Computed values

HSEsol run on TaVO5 (tantalum vanadium oxide) (P2_1/m), (010) surface, 9.3 Å thick layer finished: calculated minimum vertical band gap = 2.697 eV
r2SCAN meta-GGA run on GeSi2 (010) (Imm2), slab thickness 11.7 Å, H-passivated finished: calculated minimum vertical band gap = 1.183 eV
GGA-PBE run on PdNiGe (palladium nickel germanide) (P3m1), (11-20) surface, 8.1 Å thick layer finished: mean NN distance = 2.421 Å, vertical distance between the film's topmost and bottommost nuclei = 7.058 Å, shortest nearest-neighbor distance = 2.316 Å
DFT-LDA run on rhombohedral InSe, two-dimensional (2D) nanosheet, 3L finished: electron affinity χ = 4.80 eV [experiment: InSe (layered, R3m): electron affinity = 4.45 eV (few layers)]
GGA-PBEsol run on Ba3P (barium phosphide) (P-31m), barium-site potassium (K(Ba)), 1-in-18 replacement finished: DOS near EF (about ±0.4 eV) = 1.239 states/eV per atom
DFT-LDA run on Zn2HfO4 (I41/amd), N substituting for O, 1 in 16 finished: max. atomic spin moment ms = 0.502 μ_B
DFT-LDA run on NaSbSe2 (C2/m) finished: atomic volume = 24.4 Å³/atom
GGA-PBEsol run on Li3AuS2 (lithium gold sulfide) (Ibam), (010) surface, 5.6 Å thick layer finished: E_vac − E_VBM = 4.31 eV
GGA-PBE run on intermetallic AgCuSn (I4/mmm) finished: DOS near EF (about ±0.2 eV) = 0.318 states/eV per atom
PBEsol+D3 run on wurtzite GaN (P63mc) finished: calculated energy band gap = 1.81 eV [experiment: band gap = 3.44 eV (2H, direct)]
GLLB-SC run on wurtzite ZnS (11-20) (P6_3mc), 3.8 Å thick layer finished: calculated energy band gap = 5.42 eV [experiment: bulk ZnS (2H, P63mc): band gap = 3.91 eV (2 K, gap at Gamma)]
SevenNet-0 (machine-learned potential) run on FeNiGeSi (P2_1) finished: atomic volume = 11.9 Å³/atom
r2SCAN meta-GGA run on CaMg3F8 (calcium magnesium fluoride) (Pm-3m) finished: calculated energy band gap = 6.95 eV
GGA-PBEsol run on zircon-type ZrSiO4 (110), 7.0 Å thick layer (remark: doubtful: it includes the strain energy of another functional's geometry) finished: E_surf = 1.42 J/m2
r2SCAN meta-GGA run on Ga5AlSb2As4 (P1) finished: conduction-band effective mass = 0.05 m0
GGA-PBE run on InHClF (Pmmm) finished: volumetric mass density = 3.465 g/cm³, mean NN distance = 2.107 Å, average bond length from F to its 2 closest atoms = 2.135 Å, average bond length from Cl to its 2 closest atoms = 2.557 Å
DFT-LDA run on MgSn2Br6 (magnesium tin bromide) (P-31m), (10-10) surface, 18.2 Å thick layer finished: electron affinity χ = 4.17 eV
GGA-PBEsol run on thortveitite-type Cd2As2O7 (C2/m), (110) surface, 10.9 Å film finished: electron affinity χ = 5.35 eV
r2SCAN meta-GGA run on MgZnSe2 (magnesium zinc selenide) (P3m1), (11-20) surface, 6.2 Å thick layer finished: E_vac − E_VBM = 6.21 eV
PBE+D3(BJ) run on WMoS4 (tungsten molybdenum sulfide) (Pm), two-dimensional (2D) nanosheet, 2L (remark: doubtful) finished: E_vac − E_VBM = 5.35 eV
DFT-LDA run on GaAlPSb (R3m), aluminum-site zinc (Zn(Al)), 1-in-7 replacement (remark: doubtful: it includes the strain energy of another functional's geometry) finished: substitution energy E_sub = 0.28 eV
r2SCAN meta-GGA run on Nb2OSi (C2) finished: DOS near EF (about ±0.4 eV) = 0.402 states/eV per atom
PBE+D3(BJ) run on InGaN2 (indium gallium nitride) (P3m1), (11-20) surface, 10.1 Å thick layer finished: calculated energy band gap = 0.79 eV [experiment: In0.5Ga0.5N (alloy, wurtzite, P63mc): band gap = 1.75 eV (film, 295 K, optical absorption)]
GGA-PBEsol run on intermetallic MoAl12 (Im-3), neutral interstitial hydrogen (H(i)), 26-atom simulation cell, Mo-rich chemical potentials (remark: doubtful) finished: ΔEf = 0.35 eV
PBE+D3(BJ) run on CdSnS3 (R3m), sheet, 2 layers finished: DOS near EF (about ±0.2 eV) = 0.262 states/eV per atom
DFT-LDA run on TiSnS3Se (P3m1), selenium-site antimony (Sb(Se)), 1-in-4 replacement (remark: doubtful) finished: substitution energy E_sub = 1.71 eV
r²SCAN+D3(BJ)-ATM run on As2Te3 (C2/m), sheet, 1 layer finished: calculated minimum vertical band gap = 1.017 eV [experiment: bulk As2Te3 (C2/m): band gap = 1.0 eV (298 K)]
GGA-PBEsol run on GeS2-II (110), 11.8 Å thick layer finished: E_vac − E_VBM = 6.63 eV
PBEsol+D3(BJ) run on rock salt MgS (110), 3.7 Å thick layer (remark: doubtful: it includes the strain energy of another functional's geometry) finished: E_surf = 1.15 J/m2
PBE+D2 run on NbSSe (R3m), two-dimensional (2D) nanosheet, number of layers: 1 (remark: doubtful) finished: workfunction = 5.82 eV
GGA-PBEsol run on Re2AlB2 (rhenium aluminum boride) (Cmmm), (110) surface, 5.9 Å thick layer finished: workfunction = 4.94 eV
rVV10 run on GeSb2S2Te2 (R3m), neutral tellurium-site vacancy (V(Te)) (3-fold site), 28-atom simulation cell finished: average outward displacement of the defect's nearest neighbors = -0.178 Å, maximum atomic displacement in the host lattice = 0.385 Å